Calculated properties

Compound; Symmetry; Case; Method; Volume [Å³ per atom]; expt.
LiSi2N3; Cmc21; -; PET-OMAD-S (machine-learned potential); 9.7; -
Cr2CuAgO4; #12; -; DFT-LDA; 10.9; -
Ge2BiSbTe5; #8; -0.75% biaxial strain in the (001) plane; DFT (r2SCAN); 32.4; -
Pd2HfTe4Se2; #156; -1.6% biaxial strain in the (0001) plane; PBE+D3(BJ); 23.5; -
SnSi5Ge6; #156; -; GFN1-xTB (tight binding); 23.9; -
Pt3Zr2S2Se8; #164; +1.2% uniaxial strain along [11-20]; PBE+D3(BJ); 21.6; -
hexagonal GaInO3; #194; -; DFT (PBEsol); 11.6; volume = 11.42 Å³/atom (diffraction)
ordered InP0.4As0.6; #44; +1% biaxial strain in the (010) plane; GFN1-xTB (tight binding); 27.7; -
CaCu2PbSe4; I-4; -; MACE-MPA-0 (machine-learned potential); 27.6; -
VSeTe; #164; P-3m1 order with 10% unlike pairs; DFT-LDA; 21.8; -
AlGaNP; #156; -; MACE-MPA-0 (machine-learned potential); 15.7; -
CuGaS2 (copper thiogallate); #156; +2% biaxial strain in the (0001) plane; DFT (PBEsol); 19.3; unstrained CuGaS2 (I-42d): volume = 18.75 Å³/atom (diffraction)
ordered HfGe0.5Si0.5O4; #35; -; PET-MAD-S 1.6 (machine-learned potential); 10.5; -
rocksalt scandium(III) nitride; #225; +1% biaxial strain in the (001) plane; SevenNet-l3i5 (machine-learned potential); 11.6; unstrained ScN (Fm-3m): volume = 11.39 Å³/atom (diffraction)
ordered W0.375Mo0.625N; #187; -0.75% biaxial strain in the (0001) plane; MACE-MPA-0 (machine-learned potential); 9.8; -
Al; Fm-3m; -; DFT (r2SCAN); 15.9; volume = 16.41 Å³/atom (diffraction)
Si4GeC3; #215; -2% uniaxial strain along [111]; MACE-MPA-0 (machine-learned potential); 12.7; -
ordered Na0.4Li0.6F; #139; -3% biaxial strain in the (001) plane; DFT (PBEsol); 9.7; -
Ge3S2Se; #164; -; DFT (PBEsol); 19.8; -
Na2La2Si3O10; I4/mmm; -; DFT (PBEsol); 10.7; -
Fe4AsP; P4mm; -1.2% biaxial strain in the (001) plane; SevenNet-0 (machine-learned potential); 11.9; -
Sn2In3Ag3; #25; at 2 GPa; PET-OMAD-S (machine-learned potential); 21.6; -
TiSiC2; #186; +3% uniaxial strain along [0001]; DFT (PBE); 12.0; -
CuPt-ordered In0.5Ga0.5Sb; -; -; PET-OMat-S (machine-learned potential); 33.3; -
ordered In1.5Ga0.5S3; #146; -3% biaxial strain in the (0001) plane; revTPSS; 20.6; -
NbOCl3 (niobium oxide trichloride); #136; -; r2SCAN+D3(BJ); 22.6; volume = 23.40 Å³/atom (diffraction)
GeSi3O8; Immm; at 8 GPa; DFT (PBEsol); 8.0; -
SrZrNi4P4; C2/m; -; DFT (PBEsol); 13.7; -
Hg5STe4; R3m; -; DFT-LDA; 31.7; -
YScInN3; I4mm; +1% biaxial strain in the (100) plane; DFT (PBEsol); 13.0; -
PbSiBi2; #160; -; vdW-DF-C09; 32.3; -
TiGe; #216; -; DFT (PBE); 25.0; -